Computed values

r2SCAN0 gives rock-salt MgTe (at 3 GPa) a computed band gap of 2.2 eV. Experiment gives MgTe (phase not stated) at ambient pressure a band gap of 3.49 eV. LAK predicts that alpha-Cs3Sb2Cl9 in P321, #150 (at 6 GPa) has a hole mass (harmonic mean over directions) of 0.847 m_e. LAK gives LiAg7 in Fm-3m (remark: doubtful: it includes the strain energy of another functional's geometry) a formation energy of 0.1 eV/atom. PBEsol+U gives Cr2O3 in R-3c (+0.5% biaxial strain in the (0001) plane) a net magnetic moment of 0.0 μB/atom. MACE-MPA-0 (machine-learned potential) gives SnSi4C3Ge2 in P3m1, #156 an elastic constant C44 of 1.01 GPa and a Poisson's ratio (Hill average) of 0.402. PBE+D3 gives LiAlBr4 in P-4m2, #115 a formation energy of -1.2 eV/atom. DFT (PBEsol) gives LaLuO3 in Pnma, #62 a computed smallest direct gap of 4.161 eV. Experiment gives it an optical gap of 5.6 eV (at an unstated temperature, on a single crystal). DFT (PBE) predicts that GeZn5O6 in P3m1 has a mean electron effective mass of 0.19 m_e. vdW-DF2 predicts that fcc Ru has a bulk modulus of 245 GPa. When Ru (P63/mmc) is measured, the bulk modulus is 314 GPa (single crystal, 295 K). PET-OMat-S (machine-learned potential) gives VRh2Sn in I4/mmm, #139 (-0.5% biaxial strain in the (001) plane) a volume of 15 Å³/atom. As measured, unstrained VRh2Sn (I4/mmm) has a volume of 15.04 Å³/atom (diffraction). PET-OMat-S (machine-learned potential) gives LiF2H in R-3m (-1% biaxial strain in the (0001) plane) a volume of 9 Å³/atom. AM05 predicts that a 2D slab of ordered SnS0.5Se0.5 has a computed band gap of 1.2 eV. DFT (r2SCAN) gives ZrN in P63/mmc (-1.5% biaxial strain in the (0001) plane) (remark: doubtful) a mean Fermi velocity of 4.735 10⁵ m/s. DFT (PBEsol) gives L12 PtNi3 in Pm-3m, #221 (on the lattice of PtCu3) a net magnetic moment of 0.6 μB/atom. As measured, unstrained PtNi3 (Cu3Au type (L1_2), ordered, Pm-3m) has a saturation moment per atom of 0.38 μB (annealed, ordered; extrapolated to 0 K). PW91 gives fluorite-type LaH2 in Fm-3m, #225 a density of states within about 0.2 eV of the Fermi level of 0.317 states/eV per atom, a mean Fermi velocity of 5.131 10⁵ m/s, a shear modulus (Hill average) of 34.12 GPa, a Young's modulus (Hill average) of 86.40 GPa, an elastic constant C11 of 88.24 GPa and an elastic constant C12 of 48.19 GPa. DFT (PBE) gives B2 NiAl in Pm-3m, #221 (-1% biaxial strain in the (001) plane) a volume of 12 Å³/atom. Experimentally, unstrained NiAl (Pm-3m) has a volume of 11.96 Å³/atom (diffraction). PBE+D3(BJ) predicts that Mg2BiBr in R3m, #160 (remark: doubtful) has an elastic constant C11 of 42.75 GPa, an elastic constant C12 of 38.08 GPa, an elastic constant C13 of 11.84 GPa, an elastic constant C33 of 14.65 GPa and an elastic constant C44 of 7.69 GPa. DFT (r2SCAN) gives antiperovskite La3InN in Pm-3m a lowest optical phonon at the zone centre (negative if imaginary) of 82.04 cm⁻¹. DFT (PBE) predicts that ordered Ge0.1875Si0.8125 in Cm, #8 (+2% uniaxial strain along [100], other dimensions held) has a mean distance to the nearest neighbour of 2.394 Å, a shortest distance from Si to its first shell of neighbours of 2.372 Å and a longest distance from Si to its first shell of neighbours of 2.457 Å. PET-OMAD-S (machine-learned potential) predicts that TiHfCN in P4/mmm, #123 (-0.8% uniaxial strain along [001]) (remark: without LO-TO splitting) has a highest zone-center phonon frequency of 627 cm-1. LAK predicts that ordered Ta0.75Nb0.25C in Cmmm, #65 has a computed band gap of 0.0 eV. DFT (PBEsol) predicts that Ag2Cu2Al in I4mm (-2.4% biaxial strain in the (001) plane) has a strain normal to the (001) plane of 4.484 %. rSCAN predicts that cubic ZrO2 has a computed smallest direct gap of 4.370 eV. In the lab, ZrO2 (monoclinic, P21/c) shows a smallest direct gap of 5.3 eV (electron energy loss spectroscopy). SevenNet-0 (machine-learned potential) gives ordered PtSb0.5As0.5 in P-6m2, #187 a formation energy of -0.3 eV/atom. GFN1-xTB (tight binding) gives WMoS2Se2 in P3m1, #156 (+1% biaxial strain in the (0001) plane) a volume of 18 Å³/atom. DFT (PBEsol) predicts that W2CoB2 in Immm, #71 has a longest distance from B to its first shell of neighbours of 2.064 Å. SevenNet-l3i5 (machine-learned potential) gives Ba2SnZrO6 in P4/mmm, #123 (remark: without LO-TO splitting) a highest zone-center phonon frequency of 725 cm-1. DFT (PBE) predicts that Sc3NiC4 in Immm, #71 has a volume of 11 Å³/atom. HSE06+D3(BJ) gives LaAuO2 in R-3m, #166 (at 10 GPa) a computed smallest direct gap of 3.671 eV. rev-vdW-DF2 predicts that Ge4SSe2Te in Pm (+4.5% uniaxial strain along [001], other dimensions held) has a mean electron effective mass of 0.29 m_e. DFT (PBE) predicts that K2PtF6 in P-3m1, #164 has a volume of 16 Å³/atom. As measured, it has a volume of 14.81 Å³/atom (diffraction). DFT (PBEsol) predicts that MnFe2Ni9 in P4/mmm, #123 has a lattice constant a of 3.496 Å, a lattice constant c of 10.49 Å, a density of 9.004 g/cm³, a mean distance to the nearest neighbour of 2.457 Å, a shortest distance from Mn to its first shell of neighbours of 2.472 Å and a longest distance from Mn to its first shell of neighbours of 2.495 Å.